DFT results

Within PET-OMat-S (machine-learned potential), Nb6CN5 (space group P-3m1, no. 164) is found to have a volume of 11.2 Å³/atom.
Within mBEEF, Sc2InTe (space group R3m, no. 160) is found to have a volume of 25.4 Å³/atom.
ZrPd (space group P4/nmm, no. 129) was studied in PET-OMat-S (machine-learned potential), where its volume equals 19.0 Å³/atom.
Within PBEsol, Zr2Ir3Ga2 (space group R-3m, no. 166) is found to have a volume of 17.2 Å³/atom.
Within r²SCAN, CaAuAs (space group P63mc) (remark: doubtful) is found to have a volume of 22.4 Å³/atom.
BaAg2SnS2Se2 (space group C2, no. 5) (-1% biaxial strain in the (001) plane) was studied in PBEsol, where its volume equals 25.4 Å³/atom.
ordered Sn0.5Ge0.5 (space group R-3m, no. 166) (at 1 GPa) was studied in MS0, where its volume equals 28.4 Å³/atom.
Within r2SCAN+D3(BJ), HfRuI6 (space group P-31m, no. 162) (+0.75% biaxial strain in the (0001) plane) is found to have a volume of 36.6 Å³/atom.
ordered KCl0.2I0.8 (space group Immm, no. 71) was studied in PBEsol, where its volume equals 40.4 Å³/atom.
Within r2SCAN+rVV10, L12 FePd3 (space group Pm-3m) (at 2.5 GPa) is found to have a volume of 14.1 Å³/atom.
Within r²SCAN, BaBiPO6 (space group P312, no. 149) is found to have a volume of 14.6 Å³/atom.
NbRu2 (space group Fd-3m, no. 227) was studied in PBEsol, where its volume equals 15.2 Å³/atom.
MgCdS2 (space group P-4m2) was studied in PBEsol, where its volume equals 23.6 Å³/atom.
Within PBEsol, BaMg2O3 (space group Immm, no. 71) (at 4 GPa) is found to have a volume of 12.7 Å³/atom.
Within PET-OMAD-S (machine-learned potential), KIrSe2 (space group R-3m, no. 166) is found to have a volume of 22.2 Å³/atom.
hcp Ti (+1.2% biaxial strain in the (10-10) plane) was studied in PBEsol, where its volume equals 17.0 Å³/atom. When unstrained Ti (P63/mmc) is measured, the volume is 17.66 Å³/atom (diffraction).